Band gap, by material and method

Th7Ir3 (P63mc). Calculations give 0.00 eV with DFT-r2SCAN. Measurements give 0 eV (D10_2, a metal, no gap).

YPd2Si2 (I4/mmm). Calculations give 0.00 eV with DFT-r2SCAN, 0.00 eV with DFT (LDA), 0.00 eV with DFT-PBE, 0.00 eV with DFT-PBEsol and 0.00 eV with r2SCAN+rVV10. In the lab it is 0 eV (a metal, no gap).

La3Pd4Si4 (Immm). Calculations give 0.00 eV with DFT-HSE06, 0.00 eV with DFT-r2SCAN, 0.00 eV with TM, 0.00 eV with DFT-PBEsol and 0.00 eV with r2SCAN+SOC. Experiment gives 0 eV (a metal, no gap).

Sc2S3 (Fddd). Calculations give 1.99 eV with DFT-HSE06, 1.38 eV with DFT-r2SCAN, 0.82 eV with DFT-PBEsol, 2.50 eV with GW (G0W0 from r2SCAN) and 0.87 eV with DFT (LDA). Experiment gives 2.53 eV (powder, diffuse reflection spectroscopy), 2.8 eV and 2.78 eV.

CoTe2 (Pnnm). Calculations give 0.00 eV with DFT (LDA), 0.00 eV with DFT-PBEsol, 0.00 eV with DFT-r2SCAN and 0.00 eV with RPBE. In the lab it is 0 eV (a metal, no gap).

IrSn2 (Fm-3m). Calculations give 0.00 eV with GW (G0W0 from PBEsol), 0.00 eV with DFT-PBE, 0.00 eV with DFT-HSE06, 0.00 eV with DFT-PBEsol and 0.00 eV with DFT (LDA). Measurements give 0 eV (a metal, no gap).

GeAs (C2/m). Calculations give 0.73 eV with HSE06+D3, 1.26 eV with DFT-HSE06, 0.00 eV with r2SCAN+D4, 0.18 eV with vdW-DF-cx and 1.13 eV with DFT-r2SCAN. Experiment gives 0.8 eV (monoclinic layered, single crystal, 77 K, scanning tunnelling spectroscopy).

Mn3TeO6 (R-3). Calculations give 1.59 eV with r2SCAN+U+rVV10, 0.00 eV with DFT-PBEsol, 1.06 eV with DFT-r2SCAN, 2.27 eV with r2SCANh and 2.08 eV with GW (G0W0 from r2SCAN). In the lab it is 2.6 eV (optical gap, from a plot for an indirect gap, at room temperature, by diffuse reflectance, on a powder).

YAg (Pm-3m). Calculations give 0.00 eV with DFT-PBEsol, 0.00 eV with DFT (LDA), 0.00 eV with DFT-HSE06, 0.00 eV with DFT-PBE and 0.00 eV with DFT-r2SCAN. In the lab it is 0 eV (B2 (CsCl type), a metal, no gap).

double perovskite Cs2NaFeCl6. Calculations give 0.40 eV with DFT (LDA), 0.86 eV with DFT-PBE, 0.70 eV with DFT-PBEsol, 1.68 eV with DFT-r2SCAN and 3.11 eV with DFT-HSE06. Experiment gives 2.48 eV (optical gap, at 90 K, by optical absorption, on a single crystal).

LaCBr (C2/m). Calculations give 0.00 eV with r2SCAN+rVV10, 0.00 eV with DFT-PBEsol and 0.00 eV with DFT-r2SCAN. Measurements give 0 eV (Gd2C2I2 type, a metal, no gap).

Sn2Nb2O7 (Fd-3m). Calculations give 1.00 eV with r2SCAN+rVV10, 1.03 eV with DFT-r2SCAN and 1.57 eV with DFT-HSE06. Experiment gives 2.3 eV (powder, diffuse reflectance absorption edge) and 2.4 eV (pyrochlore).